With DFT (PBEsol), we obtain for ordered Zr0.75Ti0.25O2 (No. 215) (at 7.5 GPa) a theoretical minimum direct energy gap of 3.472 eV. With GFN1-xTB (tight binding), we obtain for B2PAs (No. 160) (+1.2% biaxial strain in the (10-10) plane) a hole conductivity effective mass (directional harmonic mean) of 0.226 m₀, an energy relative to the unstrained structure of 4.233 meV/atom and an average in-plane normal stress (+ tensile, − compressive) of 4.422 GPa. With r2SCAN meta-GGA, we obtain for Na4C4P3N (No. 42) (Fmm2 order) a volume per atom of 21.2 A^3/atom. With r2SCAN meta-GGA, we obtain for TaRuCoGa (No. 216) (+1% biaxial strain in the (111) plane) a volume per atom of 14.1 A^3/atom. Calculations on ZrCo2As2 (No. 164) (on the lattice of ZrCo2P2) with revTPSS yield a theoretical VBM–CBM gap of 0.00 eV. With r2SCAN meta-GGA, we obtain for In4GeO4 (Cmc21) a conduction-band effective mass of 0.14 m₀. With HSE06 hybrid DFT, we obtain for AgAlSnS4 (C2) a theoretical VBM–CBM gap of 2.06 eV. Calculations on CH7Al3O (No. 2) (on the lattice of CH7Ga3O) with DFT-LDA yield a conduction-band effective mass of 1.28 m₀. Calculations on MgCd2HgS4 (I-42m) (+0.8% uniaxial strain along [100]) with revTPSS yield a hole conductivity effective mass (directional harmonic mean) of 0.437 m₀ and a median of the optical transition energies of 5.654 eV. Calculations on CaLaGdCu6 (P6/mmm) with PET-OMat-S (machine-learned potential) yield a volume per atom of 19.8 A^3/atom. With r2SCAN meta-GGA, we obtain for A15 Nb3Ge (No. 223) (-1.5% biaxial strain in the (111) plane, other dimensions held) (remark: doubtful: the cells may differ in a second way, such as a distortion that only some of them made, so their differences needn't come from the stated change) a smallest first-neighbour distance of germanium of 2.841 Å and a longest Ge bond length in the first coordination shell of 2.854 Å. Calculations on ordered MgS0.6Se0.4 (No. 71) with PBE0 yield a theoretical VBM–CBM gap of 3.60 eV. Calculations on KTlBr2 (No. 166) with MS2 yield a hole conductivity effective mass (directional harmonic mean) of 1.166 m₀. With rMS-RPBEl, we obtain for ZnHgSb (No. 186) (on the lattice of ZnAuSb) (remark: doubtful) a DOS within ~0.2 eV of EF of 0.315 states/eV per atom. With r2SCAN meta-GGA, we obtain for NbRh2Co (No. 123) a volume per atom of 13.6 A^3/atom. With MACE-MPA-0 (machine-learned potential), we obtain for ordered Rb0.5K0.5CuF3 (No. 97) (at 4 GPa) a volume per atom of 13.2 A^3/atom. With r2SCAN meta-GGA, we obtain for chalcopyrite AgAlS2 (-2% biaxial strain in the (100) plane) a volume per atom of 20.9 A^3/atom. When unstrained AgAlS2 (I-42d) is measured, the volume is 20.80 Å³/atom (diffraction). With DFT (PBEsol), we obtain for MgGeAs2 (I-42d) (at 2 GPa) a hole conductivity effective mass (directional harmonic mean) of 0.153 m₀. Calculations on Ru3Pt (No. 44) with HSE06 hybrid DFT yield a volume per atom of 13.6 A^3/atom. Calculations on Cd5ZnSe3Te3 (No. 156) with PET-MAD-S 1.6 (machine-learned potential) yield a Hill shear modulus of 14.35 GPa, a polycrystalline Young's modulus (Hill) of 38.75 GPa, an elastic stiffness constant C11 of 63.72 GPa, an elastic stiffness constant C12 of 33.31 GPa, an elastic stiffness constant C13 of 29.37 GPa and an elastic stiffness constant C33 of 77.43 GPa. With r2SCAN meta-GGA, we obtain for NbMoTi2O8 (No. 21) (-1.5% biaxial strain in the (001) plane) a theoretical VBM–CBM gap of 0.00 eV. Calculations on FeIr2 (No. 69) with PET-OMat-S (machine-learned potential) yield an incompressibility of 293 GPa. With MACE-MPA-0 (machine-learned potential), we obtain for Nb6MoCo (Pmmm) an enthalpy of formation of -0.05 eV per atom. With MACE-MPA-0 (machine-learned potential), we obtain for Al2Ir (I41/amd) an enthalpy of formation of -0.59 eV per atom. With M06-HF, we obtain for HfSi3C4 (No. 215) (Imm2 order with 50% unlike pairs) a median of the optical transition energies of 11.94 eV. With optB88-vdW, we obtain for C3H6N10O3 (No. 1) (remark: doubtful) a conduction-band effective mass of 6.15 m₀. Calculations on HfTi2Pt4Sb4 (No. 39) with OFR2 (remark: doubtful: it includes the strain energy of another functional's geometry) yield an enthalpy of formation of -0.84 eV per atom. With r2SCAN meta-GGA, we obtain for Gd2Au2In (No. 127) a net magnetization of 2.98 μB/atom. With HISS, we obtain for Co2Ag2Ir3 (No. 8) (+1.6% biaxial strain in the (001) plane) a net magnetization of 0.89 μB/atom. With HSE06 hybrid DFT, we obtain for PbZrO3 (No. 148) (remark: doubtful: it relaxed to a cell whose proportions differ from the given one's by over 8%) an elastic stiffness constant C33 of 4.74 GPa, an elastic stiffness constant C44 of 4.65 GPa, a polycrystalline Poisson's ratio ν (Hill average) of 0.240, an isotropic aggregate VP of 2.811 km s⁻¹, a speed of sound (shear waves, polycrystal) of 1.645 km s⁻¹ and a Debye temperature from elastic constants of 204.1 K. With PET-OMat-S (machine-learned potential), we obtain for Mg4Sn3 (No. 71) a volume per atom of 23.8 A^3/atom. With DFT-LDA, we obtain for ordered In0.75Ga0.25As0.5Sb0.5 (No. 42) (-1.5% biaxial strain in the (001) plane) a volume per atom of 28.7 A^3/atom.